According to SevenNet-l3i5 (machine-learned potential), antiperovskite La₃InO (+2.25% uniaxial strain along [110]) (remark: without LO-TO splitting) has a highest zone-center phonon frequency of 267 cm⁻¹. At the HSE06 level, intermetallic InCu (#194) (at 20 GPa) (remark: without LO-TO splitting) shows a highest zone-center phonon frequency of 321 cm⁻¹. According to PBEsol, NaK₂OCl (#127) (remark: without LO-TO splitting) has a highest zone-center phonon frequency of 440 cm⁻¹. At the r2SCAN+D3(BJ) level, Sb₃P (#2) (remark: without LO-TO splitting) shows a highest zone-center phonon frequency of 303 cm⁻¹. According to r²SCAN, CsRbK₂Cd₄As₄ (#12) (+2.4% uniaxial strain along [001]) (remark: without LO-TO splitting) has a highest zone-center phonon frequency of 195 cm⁻¹. At the PET-OMAD-S (machine-learned potential) level, intermetallic Sc₂RuIn (#123) (at 1.5 GPa) (remark: without LO-TO splitting) shows a highest zone-center phonon frequency of 299 cm⁻¹. At the MACE-MPA-0+D3(BJ) (machine-learned potential) level, Zn₂GeTe₄ (#121) (+1.5% uniaxial strain along [100], other dimensions held) (remark: without LO-TO splitting) shows a highest zone-center phonon frequency of 212 cm⁻¹. According to r²SCAN, Mg₆TiO₈ (magnesium titanium oxide) (#225) (+1.5% uniaxial strain along [001]) (remark: without LO-TO splitting) has a highest zone-center phonon frequency of 669 cm⁻¹. According to r²SCAN, RbTlS (rubidium thallium sulfide) (#160) (remark: without LO-TO splitting) has a highest zone-center phonon frequency of 207 cm⁻¹. At the r2SCAN+D4 level, Cs2SeI4 (I4/mmm) (+3% biaxial strain in the (001) plane, other dimensions held) (remark: without LO-TO splitting) shows a highest zone-center phonon frequency of 136 cm⁻¹. According to r²SCAN, Cs₂SiCl₅Br (#107) (remark: without LO-TO splitting) has a highest zone-center phonon frequency of 400 cm⁻¹. At the HSE06 level, Ga4C3 (R-3m) (+0.8% biaxial strain in the (0001) plane) (remark: without LO-TO splitting) shows a highest zone-center phonon frequency of 705 cm⁻¹. According to PET-OMAD-S (machine-learned potential), NaCdP (sodium cadmium phosphide) (#129) (remark: without LO-TO splitting) has a highest zone-center phonon frequency of 279 cm⁻¹. At the PBEsol level, Hg₂SnGeAs₄ (#82) (remark: without LO-TO splitting) shows a highest zone-center phonon frequency of 246 cm⁻¹. According to PBEsol, AlPS₂TeSe (#1) (remark: without LO-TO splitting) has a highest zone-center phonon frequency of 501 cm⁻¹. According to PBEsol, SrHgSi (P63/mmc) (+2.4% uniaxial strain along [0001], other dimensions held) (remark: without LO-TO splitting) has a highest zone-center phonon frequency of 261 cm⁻¹. At the PBEsol level, Ni2CuAl5 (Pm) (remark: without LO-TO splitting) shows a highest zone-center phonon frequency of 464 cm⁻¹. According to r²SCAN, ordered BaGa₀.₅Al₀.₅ (#160) (+4.5% biaxial strain in the (0001) plane) (remark: without LO-TO splitting) has a highest zone-center phonon frequency of 251 cm⁻¹. At the rVV10 level, MgPb₂I₆ (magnesium lead iodide) (#12) (-3% uniaxial strain along [010]) (remark: without LO-TO splitting) shows a highest zone-center phonon frequency of 201 cm⁻¹. At the r²SCAN level, Cs₂Sn₂O₃ (cesium tin oxide) (#166) (remark: without LO-TO splitting) shows a highest zone-center phonon frequency of 665 cm⁻¹. According to PET-OMAD-S (machine-learned potential), BiCuHfS₄ (bismuth copper hafnium sulfide) (#74) (remark: without LO-TO splitting) has a highest zone-center phonon frequency of 339 cm⁻¹. According to PBEsol, YLuAl₂O₆ (yttrium lutetium aluminum oxide) (#148) (remark: without LO-TO splitting) has a highest zone-center phonon frequency of 673 cm⁻¹. At the r²SCAN level, ScMoN₃ (scandium molybdenum nitride) (#40) (remark: without LO-TO splitting) shows a highest zone-center phonon frequency of 921 cm⁻¹. At the PBEsol level, intermetallic V₃Ag₂ (#139) (remark: without LO-TO splitting) shows a highest zone-center phonon frequency of 310 cm⁻¹. According to r²SCAN, MgZn₅S₄Se₂ (#156) (remark: without LO-TO splitting) has a highest zone-center phonon frequency of 374 cm⁻¹. At the Hartree-Fock+SOC level, Ca₂BiSbO₆ (#12) (on the lattice of Ca2InSbO6) (remark: without LO-TO splitting) shows a highest zone-center phonon frequency of 893 cm⁻¹. According to SOGGA, AlB2 (P6/mmm) (remark: without LO-TO splitting) has a highest zone-center phonon frequency of 1001 cm⁻¹. In experiments on it, the highest zone-centre phonon is 980 cm⁻¹ (hexagonal AlB2-type, Raman scattering). According to PBEsol, intermetallic MgNbOsGa (#216) (remark: without LO-TO splitting) has a highest zone-center phonon frequency of 333 cm⁻¹. According to PBEsol, Mg₂CdHgZn₂Te₆ (#3) (-1.2% biaxial strain in the (001) plane) (remark: without LO-TO splitting) has a highest zone-center phonon frequency of 275 cm⁻¹. At the PBEsol level, SrLaNS (#160) (remark: without LO-TO splitting) shows a highest zone-center phonon frequency of 377 cm⁻¹. According to PBEsol, Zn₂Sn₂S₃Se (#160) (remark: without LO-TO splitting) has a highest zone-center phonon frequency of 323 cm⁻¹. According to PBEsol, L10 VPt (remark: without LO-TO splitting) has a highest zone-center phonon frequency of 232 cm⁻¹.